First-principles data

r2SCAN meta-GGA predicts that a Ga_Mg center (10-fold site) in rhombohedral Mg4AuSn in No. 166 (on 1 of 16 sublattice sites) has a unit cell dimension a of 4.644 Å, a lattice parameter c of 22.65 Å, a mean distance between the dopant and its 10 nearest neighbours of 3.027 Å and a volume change per atom of -1.104 %. HSE06 hybrid DFT predicts that the tetragonal Ta4Mn (101) surface in No. 87 (8.6 Å thick film) has a density of states within about 0.2 eV of the Fermi energy of 0.645 states/eV per atom. PET-MAD-S 1.6 (machine-learned potential) gives a Zr_Ba^{0} center in monoclinic Ba2LaZrO6 in No. 12 (30-atom simulation cell, with respect to the elemental phases) a formation energy of -5.92 eV. GGA-PBEsol gives the rhombohedral Ti2RhNiSb2 (11-20) surface in No. 160 (10.5 Å thick film) a density of states within about 0.2 eV of the Fermi energy of 0.428 states/eV per atom, a near-E_F spin polarization of 10.57 % and a max. atomic spin moment m_s of 0.384 μ_B. r2SCAN meta-GGA predicts that the monoclinic W5Ag2 (100) surface in No. 12 (9.2 Å thick film) has a density of states within about 0.2 eV of the Fermi energy of 0.585 states/eV per atom. vdW-DF-C09 gives the tetragonal V4MoPt5 (110) surface in No. 123 (3.8 Å thick film) a WF of 4.48 eV. DD-r2SCANH predicts that a Pt_Si center in hexagonal chromium disilicide (on 1 of 18 sublattice sites) (remark: doubtful: the moment doesn't fit the electron count, so bands are partly filled on this k-mesh) has a calculated energy gap between occupied and unoccupied states of 0.000 eV, a total spin magnetic moment of the cell of 2.248 μ_B and a max. atomic spin moment m_s of 0.773 μ_B. BEEF-vdW predicts that the (110) surface of SrAsH in P21/m (12.6 Å film) has a calculated band gap of 0.92 eV. GGA-PBEsol gives an Al_Y^{0} center in tetragonal YCuZnAl2 in No. 107 (25-atom simulation cell, with respect to the elemental phases) a formation energy of 3.09 eV. GGA-PBEsol gives the hexagonal RbAlPH (11-20) surface in No. 186 (4.0 Å thick film) an ionization potential of 3.81 eV. Experiment gives undoped Ag1.5Cu1.5PS4 (alloy, Pmn21) a band gap of 2.37 eV (diffuse reflectance). GGA-PBEsol gives a Co_Cu center (site 2 of 3) in triclinic Ag3Cu3P2S8 in No. 1 (on 1 of 6 sublattice sites) a calculated maximum bandgap in the neighbourhood of the Fermi energy of 0.339 eV and a calculated energy gap between occupied and unoccupied states of 0.339 eV. r2SCANh predicts that a Se_S center in cubic Ag4TeO4S in No. 198 (on 1 of 4 sublattice sites) has a calculated maximum bandgap in the neighbourhood of the Fermi energy of 1.699 eV and a calculated energy gap between occupied and unoccupied states of 1.699 eV.